Simulation summary

hybrid DFT (HSE06) run on orthorhombic NiZr3O [Cmcm], (010) plane strained biaxially by +1.5% (remark: without LO-TO splitting) finished: highest Γ-point phonon frequency = 419 cm^-1
PET-MAD-S 1.6 (machine-learned potential) run on monoclinic Zn2LiNaI6 [Cm] (remark: without LO-TO splitting) finished: highest Γ-point phonon frequency = 224 cm^-1
DFT (r2SCAN) run on Y3AuZn2 [P4/mmm] finished: bulk resistivity at room temperature = 45.2 uOhm cm
RS-DDH+SOC run on rhombohedral CdI2 [R-3m] finished: calculated band gap = 3.13 eV; vs observed: CdI2 (phase not stated): band gap = 3.5 eV
DFT (r2SCAN) run on tetragonal BaLi2SiO4 [I-42m] finished: cell volume per atom = 12.3 Å^3/atom; vs observed: BaLi2SiO4 (P63cm): volume = 12.55 Å³/atom (298 K, diffraction)
DFT-PBEsol run on Au2Sn [I4/mmm] finished: mean density of states in a window of roughly ±0.2 eV centred on EF = 0.285 states/eV per atom, directionally averaged bare plasma frequency = 7.289 eV, Drude ħω_p (ab-plane component) = 7.845 eV, intraband plasma frequency ωp (E ∥ c) = 6.025 eV, direction-averaged resistivity scaling figure of merit (ρ0λ) = 11.76 10⁻¹⁶ Ω m², ρ0λ within the basal plane = 10.23 10⁻¹⁶ Ω m²
DFT (r2SCAN) run on monoclinic Hg4Mg2Se5S [Cm], (100) plane strained biaxially by +1.5% finished: cell volume per atom = 28.1 Å^3/atom
DFT-PBEsol run on Sn2Si2Ge [R3m] finished: mean density of states in a window of roughly ±0.2 eV centred on EF = 0.056 states/eV per atom
DFT (LDA) run on cubic AlPt3 [Pm-3m], (110) plane strained biaxially by +1.6% finished: cell volume per atom = 14.6 Å^3/atom
MACE-MPA-0+D3(BJ) (machine-learned potential) run on monoclinic CdLiRbO2 [C2/m] finished: cell volume per atom = 16.4 Å^3/atom
DFT (r2SCAN) run on tetragonal PtTa2 [I4/mmm] finished: mean density of states in a window of roughly ±0.2 eV centred on EF = 0.917 states/eV per atom, average vF = 4.049 10⁵ m/s
DFT (LDA) run on Mg2NiCu [Fm-3m] (remark: without LO-TO splitting) finished: highest Γ-point phonon frequency = 315 cm^-1